According to revPBE+D3, cotunnite-type BaH₂ has a calculated least direct gap of 3.46 eV. According to DD-r2SCANH with spin-orbit coupling, Cu2ZnSiS4 in Pmn21 (on the r2SCAN structure) has a calculated least direct gap of 2.87 eV. In experiments on Cu2ZnSiS4 (Pmn21), the smallest direct gap is 3.32 eV (wurtz-stannite, 300 K). At the DD-RSH-CAM with spin-orbit coupling level, monoclinic Ga₂O₃ (at the r²SCAN equilibrium geometry) shows a calculated least direct gap of 5.67 eV. Experimentally, Ga2O3 (C2/m) has a smallest direct gap of 4.9 eV (β, ARPES). According to HISS, KCu₃S₂ in C2/m, no. 12 (at the r²SCAN equilibrium geometry) has a calculated least direct gap of 2.10 eV. As measured, KCu3S2 (C2/m) has a band gap of 1.46 eV (powder, UV-vis absorption). At the PBE0 level, Cs₂Hg₃I₈ in Cm, no. 8 (cell and ions relaxed in r2SCAN+rVV10) (remark: it relaxed far from the starting structure) shows a calculated least direct gap of 3.28 eV. At the HSE06 level, alpha-Al₂O₃ shows a calculated least direct gap of 8.16 eV. When it is measured, the band gap is 8.7 eV (hR10, ceramic, >99% purity). At the RPBE level, La₁₀OSe₁₄ in I4₁/acd, no. 142 shows a calculated least direct gap of 1.66 eV. According to r2SCANh, B1 AgCl has a calculated least direct gap of 4.38 eV. When AgCl (Fm-3m) is measured, the smallest direct gap is 5.15 eV. At the r2SCAN0 level, trirutile ZnSb₂O₆ (at the r²SCAN equilibrium geometry) shows a calculated least direct gap of 3.95 eV. As measured, it has a band gap of 3.31 eV (single crystal, 295 K, UV-vis absorption edge). At the PBE0 level, EuVO4 in I41/amd (on the r2SCAN structure) shows a calculated least direct gap of 4.25 eV. At the AM05 level, K₃CdB₅O₁₀ in P2₁/c, no. 14 (remark: it relaxed far from the starting structure) shows a calculated least direct gap of 3.95 eV. At the optB88-vdW level, CsTmZnTe₃ in Cmcm, no. 63 (remark: 4f levels left out) shows a calculated least direct gap of 1.34 eV.